First-principles data

crystal  symmetry  case  experimental value  theory  cell volume per atom [Å³ per atom]
HfVSe$_{4}$ (hafnium vanadium selenide)  P2/m, monoclinic  at 4 gigapascals  -  PBE+D3(BJ)  19.8
Sc-Mn-In compound Sc$_{4}$Mn$_{2}$In$_{5}$  Ibam, orthorhombic  -  -  PBE  21.6
tetragonal calcium titanate perovskite  -  biaxially strained by -2.4% in the (001) plane  unstrained CaTiO3 (I4/mcm): volume = 11.76 Å³/atom (298 K, diffraction)  rigid-ion Morse (force field)  11.0
W$_{2}$NbCrN$_{4}$ (tungsten niobium chromium nitride)  P3m1, trigonal  biaxially strained by +2% in the (0001) plane  -  r2SCAN+rVV10  10.0
Ti$_{2}$VC$_{3}$ (titanium vanadium carbide)  Immm, orthorhombic  biaxially strained by -0.5% in the (100) plane  -  PET-OMAD-S (machine-learned potential)  9.4
Mn$_{2}$SbP$_{4}$  Pnma, orthorhombic  -  -  PBE  15.0
Pt$_{3}$PdGe$_{2}$Si$_{2}$  Pm, monoclinic  -0.8% [001] uniaxial strain  -  PET-MAD-S 1.6 (machine-learned potential)  15.7
SnSi2  Cm  -  -  GFN1-xTB (tight binding)  25.0
fluorite magnesium fluoride  Fm$\bar{3}$m, cubic  -  MgF2 (P42/mnm): volume = 10.73 Å³/atom (diffraction)  RPBE  10.8
TiTaC (titanium tantalum carbide)  Imma, orthorhombic  biaxially strained by +1.5% in the (001) plane  -  PET-OMAD-S (machine-learned potential)  13.4
KLaHfTiO$_{6}$  F$\bar{4}$3m, cubic  at 8 gigapascals  -  PET-OMAD-S (machine-learned potential)  12.2
MgSnGe$_{2}$Sb$_{4}$  Cm, monoclinic  -  -  MACE-MPA-0 (machine-learned potential)  26.6
hafnium oxide  P4$_{2}$/nmc, tetragonal  biaxially strained by -1.6% in the (001) plane  unstrained HfO2 (P21/c): volume = 11.53 Å³/atom (diffraction)  PBE  11.0
ordered In$_{0.25}$Ga$_{0.75}$Se$_{0.5}$S$_{0.5}$  P3m1, trigonal  biaxially strained by +2.4% in the (10$\bar{1}$0) plane  -  MACE-MPA-0+D3(BJ) (machine-learned potential)  25.8
PbMgSSe  R3m, rhombohedral  -  -  PBEsol  22.9
RuNiSi4  R-3m  -  -  PBEsol  13.9
WIrO$_{4}$ (tungsten iridium oxide)  Cmmm, orthorhombic  -0.8% [010] uniaxial strain  -  LDA  10.7
divanadium nitride  P4$_{2}$/mnm, tetragonal  -  -  PBEsol  10.5
NaSnSb (sodium tin antimonide)  P4/nmm, tetragonal  -  -  PBEsol  32.4
PtNi3Si4  R3  -  -  PBEsol  12.1
Gd-Ni-Ga compound Gd$_{2}$Ni$_{3}$Ga$_{2}$  Pmma, orthorhombic  -  -  PBE+U  18.1
Ti-W compound TiW  Cmmm, orthorhombic  -  -  PET-MAD-S 1.6 (machine-learned potential)  16.1
PbTi$_{2}$HfO$_{6}$ (lead titanium hafnium oxide)  P4/mmm, tetragonal  -  -  r2SCAN  11.5
Gd2Ir3Ga9  Cmcm  -  -  PBE+U  17.1